First-principles data

Q: What does WC+SOC give for intermetallic AlSn (space group P3m1, trigonal)?
A: The average DOS within approximately ±0.2 eV of the Fermi level is 0.506 states/eV per atom.

Q: What does PET-OMat-S (machine-learned potential) give for MoZr2N3 (molybdenum zirconium nitride) (space group P-3m1, trigonal) (remark: without LO-TO splitting)?
A: The maximum zone-center phonon frequency (no LO-TO splitting) is 521 cm⁻¹.

Q: What does PET-MAD-S 1.6 (machine-learned potential) give for Cd5S3Se2 (space group R3m, rhombohedral) (under biaxial strain of +3% in the (0001) plane, other dimensions fixed)?
A: The E(ε) − E(0) is 17.90 meV/atom and the average in-plane normal stress (+ tensile, − compressive) is 3.339 GPa.

Task: estimate the DFT (PBE) result for δ-TiCu (space group P4/mmm).
Answer: volume per atom 14.4 A^3/atom
Experiment gives it a volume of 14.08 Å³/atom (diffraction).

Q: What does BLYP give for FeCo3 (space group Cmmm) (+2.25% uniaxial strain along [001], other dimensions held)?
A: The average DOS within approximately ±0.2 eV of the Fermi level is 1.103 states/eV per atom, the average Fermi velocity is 2.883 10⁵ m/s, the DOS spin polarization near E_F is -72.77 %, the maximum local spin moment is 2.596 μB, the E(ε) − E(0) is 4.520 meV/atom and the σ (uniaxial, tension positive) is 5.367 GPa.

Task: estimate the DFT (PBEsol) result for ScCu3Al2O6 (scandium copper aluminum oxide) (space group C2/m, monoclinic).
Answer: lowest Γ-point phonon frequency excluding acoustic modes (imaginary reported as negative) 70.67 cm⁻¹

Task: estimate the SevenNet-0 (machine-learned potential) result for Al3SbAs2 (space group P3m1, trigonal).
Answer: bulk elastic modulus 59 GPa

Task: estimate the DFT (PBE) result for Ga2AlP3 (gallium aluminum phosphide) (space group Imm2, orthorhombic).
Answer: shear modulus (VRH average) 49.67 GPa and modulus of elasticity (Hill average) 123.2 GPa

Q: What does rVV10 give for InHgB2C2 (space group P-3m1, trigonal) (with the lattice vectors of LiHgB2C2)?
A: The average DOS within approximately ±0.2 eV of the Fermi level is 0.254 states/eV per atom.

Q: What does GW (G0W0@PBE) give for hexagonal La2O3?
A: The calculated band gap is 5.37 eV.
In the lab, La2O3 (P-3m1) shows a band gap of 5.4 eV.

Task: estimate the DFT (PBE) result for a sheet of VReS4 (vanadium rhenium sulfide) (+3% uniaxial strain along the shortest lattice vector).
Answer: E(ε) − E(0) 8.629 meV/atom and 2D uniaxial stress σ (positive in tension) 3.276 N/m

Q: What does DFT (LDA) give for tetragonal CuMnAs?
A: The average DOS within approximately ±0.2 eV of the Fermi level is 0.328 states/eV per atom and the maximum local spin moment is 3.127 μB.
As measured, CuMnAs (tetragonal Cu2Sb type, P4/nmm) has an ordered moment of 3.6 μB (film, for Mn, 300 K, neutron diffraction).

Q: What does DFT (r2SCAN) give for NaCl-type PaC (remark: without LO-TO splitting)?
A: The maximum zone-center phonon frequency (no LO-TO splitting) is 363 cm⁻¹.

Task: estimate the DFT (PBE) result for SnSi2O6 (space group C2, monoclinic) (under biaxial strain of +1.6% in the (001) plane, other dimensions fixed).
Answer: directional harmonic mean hole mass ⟨1/m_h*⟩⁻¹ 2.836 m0

Task: estimate the DFT (r2SCAN) result for HfTiS4 (hafnium titanium sulfide) (space group P-4m2, tetragonal).
Answer: cell parameter a 4.292 Å, lattice constant c 6.322 Å, ρ_calc 5.055 g/cc and nearest-neighbor distance averaged over all atoms 2.462 Å

Q: What does PBE+D3(BJ) give for NiTe (nickel telluride) (space group R-3m, rhombohedral)?
A: The average DOS within approximately ±0.2 eV of the Fermi level is 0.558 states/eV per atom and the average Fermi velocity is 6.220 10⁵ m/s.

Task: estimate the PET-OMat-S (machine-learned potential) result for InBi (space group P63/mmc).
Answer: volume per atom 32.0 A^3/atom
As measured, InBi (P4/nmm) has a volume of 29.88 Å³/atom (diffraction).

Q: What does DFT (PBE) give for Cr6Co16Si7 (chromium cobalt silicide) (space group I4/mmm, tetragonal)?
A: The total magnetic moment per atom is 0.00 Bohr magnetons per atom.

Task: estimate the DFT (PBE) result for RuCoSi4 (ruthenium cobalt silicide) (space group R-3m, rhombohedral).
Answer: average DOS within approximately ±0.2 eV of the Fermi level 0.310 states/eV per atom

Q: What does DFT (PBEsol) give for HfZrO4 (hafnium zirconium oxide) (space group P-4m2, tetragonal) ((001) in-plane biaxial strain of +1%)?
A: The volume per atom is 11.1 A^3/atom.

Q: What does DFT (PBEsol) give for In4Ga2N3As3 (space group Cm, monoclinic)?
A: The volume per atom is 19.4 A^3/atom.

Q: What does rev-vdW-DF2 give for Ba2ZrTiO6 (barium zirconium titanium oxide) (space group P4/mmm, tetragonal) (at 8 GPa)?
A: The volume per atom is 13.5 A^3/atom.

Task: estimate the PBE+D3(BJ) result for NbSeTe (space group P3m1, trigonal).
Answer: volume per atom 23.0 A^3/atom

Task: estimate the DFT (PBE) result for Ga3AlN4 (space group Cm) (+1% biaxial strain in the (100) plane).
Answer: directional harmonic mean hole mass ⟨1/m_h*⟩⁻¹ 0.468 m0, E(ε) − E(0) 2.797 meV/atom and average in-plane normal stress (+ tensile, − compressive) 3.962 GPa

Q: What does rev-vdW-DF2 give for W2C (space group Pbcn) (-2.4% biaxial strain in the (001) plane)?
A: The average DOS within approximately ±0.4 eV of the Fermi level is 0.469 states/eV per atom.

Q: What does DFT (PBE) give for a sheet of HfTiMoS6 (hafnium titanium molybdenum sulfide)?
A: The calculated band gap is 0.00 eV.

Task: estimate the rev-vdW-DF2 result for Ge2InSbTe5 (space group P3m1, trigonal).
Answer: volume per atom 29.8 A^3/atom

Task: estimate the DFT (PBE) result for rhombohedral KAsF6 (space group R-3, rhombohedral) (uniaxial [11-20] strain of -1.5%).
Answer: lowest Γ-point phonon frequency excluding acoustic modes (imaginary reported as negative) 27.38 cm⁻¹, average ε_∞ 1.952 and directionally averaged long-wavelength refractive index 1.397

Task: estimate the SevenNet-0 (machine-learned potential) result for Co4GeSi3 (space group R3) (+2% uniaxial strain along [11-20], other dimensions held).
Answer: E(ε) − E(0) 4.008 meV/atom and σ (uniaxial, tension positive) 5.542 GPa

Q: What does DFT (PBEsol) give for Ta3NbO10 (tantalum niobium oxide) (space group Pm, monoclinic)?
A: The calculated band gap is 1.91 eV.

Q: What does DFT (PBEsol) give for YFeS3 (yttrium iron sulfide) (space group Pm-3m, cubic)?
A: The volume per atom is 17.8 A^3/atom.

Task: estimate the r2SCAN+D3(BJ) result for SrZrO2Te (space group P4/mmm, tetragonal).
Answer: electron effective mass m* 0.39 m0